Calculated properties

Compound; Space group; Case; Method; Remark; Result; experimental value
homogeneous gas reaction in which RhCl(CO)2 oxidatively adds CH3OH to afford RhH(CH3O)Cl(CO)2; -; -; transition-state theory with Eckart tunneling on r2SCAN-D4//ωB97X-D3(BJ); "the same calculation in ωB97M-V missed its lab check on rates; may be far slower at low pressure"; "log10 k at 100 °C (high-pressure limit, k in cm³ molecule⁻¹ s⁻¹) -20.9; log10 k at 200 °C (high-pressure limit, k in cm³ molecule⁻¹ s⁻¹) -19.6; log10 k at 300 °C (high-pressure limit, k in cm³ molecule⁻¹ s⁻¹) -18.7; log10 k at 400 °C (high-pressure limit, k in cm³ molecule⁻¹ s⁻¹) -18.0"; -
NiAl(110) with 1.1 Br per nm² on its terrace; -; etch step *NiBr + *Br → NiBr2(g) (the Ni is an adatom, and takes Br from the terrace), 0.92 nm² cell; RPBE//r2SCAN+rVV10; not checked against measurements; "ΔE to the adsorbed final state, prior to desorption -0.09 eV; reaction energy with the product kept adsorbed in its lowest-energy geometry found -0.19 eV"; -
the aqueous conversion of [Zn(C3H4N2)(OH)(H2O)3]⁺ (trigonal bipyramidal, singlet, ligand bound by 1 ring N, protonated at ring N) to [Zn(C3H3N2)(H2O)5]⁺ (octahedral, singlet, ligand bound by 1 ring N); -; "balanced by liquid water; ligand, in any protonation state: pyrazole"; PBE0-D3(BJ)/SMD//B3LYP-D4 with no outer waters; not checked against measurements; ΔG° at 25 °C 9.3 kJ/mol; -
amorphous In-Ga-Zn oxide (In:Ga:Zn = 2:1:2); -; "In atom (bonded to 5 O; 3.08 Å from the defect) at interstitial H (charge +1; as a hydroxyl; nearest metals In at 2.5 Å, Zn at 2.7 Å, In at 2.8 Å, Ga at 2.9 Å and In at 3.1 Å)"; DFT-r2SCAN; "such values missed their lab check, which had only other elements; a learned potential made the glass"; "¹¹⁵In quadrupole coupling C_Q (eQV_zz/h) 173 MHz; η_Q 0.71"; -
amorphous indium gallium zinc oxide with an atomic ratio of In:Ga:Zn = 1:3:2; -; Ga atom (bonded to 4 O at 1.81 to 1.91 Å), defect-free, quenched sample 4; DFT-r2SCAN; "such values missed their lab check; a learned potential made the glass; the sign means little, as η is near 1"; "C_Q(⁷¹Ga) -15.0 MHz; η_Q 0.98"; -
uncovered Mo(110) surface; -; reaction Hf(NMe2)4 → Hf(NMe2)3* + NMe2* (dissociative adsorption), 1.12 nm² cell; r2SCAN+rVV10; not checked against measurements; "adsorption energy before reaction, E(adsorbed) − E(separated) -3.72 eV; ΔE_rxn from the separated reactants to the product -3.84 eV"; -
V_O defect in the interface region of a-SiO2 on a-InGaZnO4, interface model 2; -; 1.2 Å into the amorphous InGaZnO4 from interface 1; DFT-r2SCAN; "one site in one model; a metastable level in HSE06; the glass itself may hold the carrier; the same calculation in HSE06 missed its lab check"; (+1/0) charge transition level above the VBM of amorphous InGaZnO4 1.29 eV; -
cubic VIr3; Pm-3m; -; DFT-PBEsol; -; lattice parameter along the a axis 3.7941 angstrom; a = 3.81 Å (diffraction)
3C-SiC; -; carbon vacancy paired with the carbon vacancy, 3C polytype, charge +1, spin 1/2, about Cs symmetry, nucleus: C with 4 Si at 1.87 to 2.02 Å, 3.43 Å from the atom with the most spin, mean of 2 alike; DFT-HSE06; -; "¹³C hyperfine A-tensor eigenvalue closest to zero 33.5 MHz; intermediate-magnitude principal value of the ¹³C hyperfine tensor 33.9 MHz; A(¹³C) principal value (largest in magnitude) 47.3 MHz; core polarisation term of the ¹³C isotropic HFCC -4.32 MHz"; -
tetragonal In; I4/mmm; (100) slab, body-centred tetragonal structure, 16.1 Å slab, relaxed in the 1×1 cell, cut between atomic planes 1.61 Å apart, for the outermost In atom; DFT-r2SCAN; in r2SCAN the structure is unstable, or nearly so, even before it's strained; "outward displacement from the ideal bulk position -0.17 angstrom; in-plane displacement from the bulk position 0.00 angstrom; Bader effective charge Q 0.06 e; d_min(In-In) 3.134 angstrom"; -
low-density a-InGaZnO4 model with ρ = 5.24 g·cm⁻³; -; "In atom (bonded to 6 O; 3.39 Å from the defect) at an O vacancy holding one H (charge -1; as H on metal; the missing O was bonded to 2 Ga and 1 Zn; nearest metals Ga at 1.4 Å, Ga at 1.4 Å, Zn at 1.9 Å, Ga at 3.8 Å and In at 3.8 Å)"; DFT-r2SCAN; "not checked against measurements; a learned potential made the glass; metals trap two of the electrons, and in HSE06 such forms are almost never as stable as charge +1; without the cell's charged background, about 0.2 eV higher per unit of positive charge; with the core hole its sign may differ"; "In 1s XPS binding energy shift (initial-state approximation) referenced to the mean of all In sites in the defect-free film -0.35 eV; initial-state In 1s core-level binding energy shift relative to the same atom in the defect-free structure 0.04 eV"; -
wurtzite AlN; P63mc; interstitial N, charge -2, spin 1/2, about Cs symmetry, nucleus: Al with 5 N at 1.90 to 1.99 Å, 1.9 Å from the atom with the most spin, mean of 2 alike; PBEsol on HSE06 geometries; this charge is never the stable one; "e²qQ/h of ²⁷Al 7.00 MHz; site spin magnetisation (Voronoi-cell integration) 0.002 electrons"; -